With DFT (PBEsol), we obtain for Ni3CoYb2Si4 (space group C222) (remark: doubtful) a density of states within about 0.4 eV of the Fermi level of 2.424 states/eV per atom. Calculations on Sn3GaAl2Ag2Ba2 (space group C2) with SevenNet-l3i5 (machine-learned potential) yield a highest zone-centre vibration of the computed cell of 186.2 cm⁻¹ and an energy of mixing from BaAgAlGa2 and BaAgAlSn2 in the Imm2 structure of -0.618 meV/atom. Calculations on the (100) facet of InIr2Nb2 (space group P4/mbm) (7.7 Å thick) with HSE06 hybrid DFT (remark: doubtful: it includes the strain energy of another functional's geometry) yield a surface energy of 2.44 J/m². Calculations on ZnPd3Y2Si4 (space group P-4m2) with N12-SX yield a density of states within about 0.4 eV of the Fermi level of 0.260 states/eV per atom. Calculations on Va(O)^0 (next to 1 Ga, 1 Mg and 2 V) in GaVMgO4 (space group Imma) (calculated in a cell of 28 atoms) with HSE06 hybrid DFT yield a net spin moment of the cell of 8 μB and a largest spin moment on one atom of 1.635 μB. With rVV10, we obtain for a free-standing 2D crystal of ordered Hf0.6Zr0.4Se2 (space group C2/m) (1 ML) a cleavage energy of 0.40 J/m². Calculations on the (001) facet of Al2Cr (space group I4_1/amd) (5.8 Å thick) with r2SCAN meta-GGA yield a theoretical band gap of 0.00 eV. Calculations on Va(Zn)^0 in Zn3Pt (space group Pm-3m) (Zn-rich limit, 32-atom supercell) with rev-vdW-DF2 (remark: doubtful: it includes the strain energy of another functional's geometry) yield a defect formation energy of 0.58 eV. Calculations on Pt(Cu) in CuAuSi (space group F-43m) (1 out of 8) with HSE12s yield a density of states within about 0.4 eV of the Fermi level of 0.318 states/eV per atom. Calculations on Zn(Mg)^0 (site 1 of 2) in ordered Mg0.25Cd0.125Zn0.625O (space group P3m1) (calculated in a cell of 48 atoms) with B3PW91 yield a theoretical widest gap near the Fermi level of 2.103 eV and a theoretical gap between filled and empty levels of 2.103 eV. With r2SCAN+SOC, we obtain for NbTiSi (space group P31m) a density of states within about 0.4 eV of the Fermi level of 0.746 states/eV per atom. Calculations on stibnite Sb2S3 with HSE06+D3 yield a lattice constant a of 11.54 Å, a lattice constant b of 3.811 Å and a lattice constant c of 11.23 Å. In experiments on it, a = 11.311, b = 3.836, c = 11.227 Å (300 K, powder XRD, on the paper's own axes).